Calculated properties

Sr2SiCO6 (R32)
functional: SevenNet-l3i5+D3(BJ) (machine-learned potential)
modulus of rigidity (Hill average): 21.52 GPa
VRH Young's modulus: 57.58 GPa
second-order elastic constant C11: 118.4 GPa
second-order elastic constant C12: 55.19 GPa
second-order elastic constant C13: 44.27 GPa
second-order elastic constant C33: 56.73 GPa

LaCuOSe (P4/nmm), -0.5% biaxial strain in the (110) plane
functional: r2SCAN+D3(BJ)
cell volume per atom: 17.7 Å³ per atom
lab value: unstrained LaCuOSe (P4/nmm): volume 18.19 Å³/atom (diffraction)